Simulation summary

Formula; Space group; System; measured; Functional; Result
tetragonal MoCSi; #107; Al-on-C substitution, 1 in every 9 substituted; -; r²SCAN; "cell length a 2.983 Å; cell parameter along the c axis 8.679 Å; ⟨d⟩ from the doped site to its 4 NNs 2.563 Å; relative variation of the volume per atom 2.553 %"
ZrPtSi; Pnma; -; a = 6.597, b = 3.902, c = 7.54 Å (powder XRD, on the paper's own axes); PBE; "cell length a 6.651 Å; length of lattice vector b 3.924 Å; cell parameter along the c axis 7.607 Å"
cubic Y₄Ge₃; #220; As-on-Ge substitution, As doping level: 8.33%; -; r²SCAN; "cell length a 8.832 Å; ⟨d⟩ from the doped site to its 8 NNs 3.077 Å; relative variation of the volume per atom -0.422 %"
trigonal NbSn₂S₆; #164; Cl-on-S substitution (site 1 of 3), 1 in every 24 substituted; -; rVV10; "cell length a 3.644 Å; cell parameter along the c axis 17.62 Å; ⟨d⟩ from the doped site to its 3 NNs 2.768 Å; relative variation of the volume per atom 0.789 %"
hexagonal MoWTe₄; #187; -; -; rev-vdW-DF2; "cell length a 3.535 Å; cell parameter along the c axis 14.09 Å"
monoclinic Pt₃PdSi₄; #6; Ni-on-Pt substitution (site 3 of 3), (010) biaxial strain ε_∥ = +1% (ordered-cell indexing), 16.7% Ni; -; PBEsol; "cell length a 5.631 Å; length of lattice vector b 3.458 Å; cell parameter along the c axis 6.018 Å; ⟨d⟩ from the doped site to its 10 NNs 2.600 Å; relative variation of the volume per atom -1.862 %"
cubic ZrSiO₄; #216; Ga-on-Si substitution, 1 in every 4 substituted; -; PBEsol; "cell length a 8.363 Å; ⟨d⟩ from the doped site to its 4 NNs 1.815 Å; relative variation of the volume per atom 4.114 %"
AlVC2; P63mc; Si substituting for Al, 1 in 8; -; PBEsol; "cell length a 3.282 Å; cell parameter along the c axis 9.741 Å; ⟨d⟩ from the doped site to its 4 NNs 1.889 Å; relative variation of the volume per atom -1.243 %"